{"formula": "Si₂GeSn", "sg": "P3m1, trigonal", "case": "uniaxial strain ε = -3% along [11-20]", "xc": "DFT-LDA", "volume per atom [Å³/atom]": 23.1}
{"formula": "LaTiO3", "sg": "P3m1", "experiment": "LaTiO3 (Pm-3m): volume = 12.05 Å³/atom (diffraction)", "xc": "MACE-MPA-0 (machine-learned potential)", "volume per atom [Å³/atom]": 13.6}
{"formula": "potassium phosphide", "sg": "P6₃/mmc, hexagonal", "xc": "DFT (PBEsol)", "arithmetic mean of the Voigt and Reuss shear moduli [GPa]": 7.03, "Young's modulus (Voigt–Reuss–Hill average) [GPa]": 18.30, "elastic modulus C11 [GPa]": 26.52, "elastic modulus C12 [GPa]": 14.73, "elastic modulus C13 [GPa]": 5.26}
{"formula": "PtCoPd", "sg": "I4mm", "xc": "EAM (force field)", "volume per atom [Å³/atom]": 13.6}
{"formula": "Ba2HfTe4", "sg": "I4/mmm", "case": "+0.8% biaxial strain in the (001) plane", "xc": "DFT (PBEsol)", "volume per atom [Å³/atom]": 37.5}
{"formula": "HfTi₂N₃", "sg": "P-3m1, trigonal", "xc": "DFT (PBEsol)", "volume per atom [Å³/atom]": 10.0}
{"formula": "Ti2S3O", "sg": "Amm2", "case": "-0.8% uniaxial strain along [010]", "xc": "DFT-LDA", "remark": "doubtful: it includes the strain energy of another functional's geometry", "strain energy [meV atom⁻¹]": -0.704}
{"formula": "Cd₃Zn₂O₅", "sg": "R-3m, rhombohedral", "case": "+2% [0001] uniaxial strain, lateral dimensions fixed", "xc": "DFT (PBE)", "remark": "doubtful", "electronic density of states near the Fermi level (within about 0.2 eV) [states/eV per atom]": 0.023}
{"formula": "MnNbO₄", "sg": "P2/c, monoclinic", "xc": "DFT (PBEsol)", "remark": "not the ground state", "electronic density of states near the Fermi level (within about 0.4 eV) [states/eV per atom]": 0.272, "degree of spin polarisation around EF [%]": 91.92, "maximum spin magnetic moment on a single atom [μB]": 3.081}
{"formula": "Pb6SiC3", "sg": "R3m", "xc": "vdW-DF2", "formation enthalpy [eV per atom]": 0.66}
{"formula": "GaSbBr", "sg": "P-3m1, trigonal", "case": "using the GaSbI cell parameters", "xc": "PBE+D3(BJ)", "electronic density of states near the Fermi level (within about 0.2 eV) [states/eV per atom]": 0.451}
{"formula": "tantalum pentoxide", "sg": "I4/mmm, tetragonal", "case": "under an applied pressure of 4 GPa", "experiment": "Ta2O5 (Amm2) at ambient pressure: band gap = 4.0 eV (powder, diffuse reflectance)", "xc": "HSE06@PBE", "calculated smallest valence-to-conduction band gap at the same k-point [eV]": 3.536}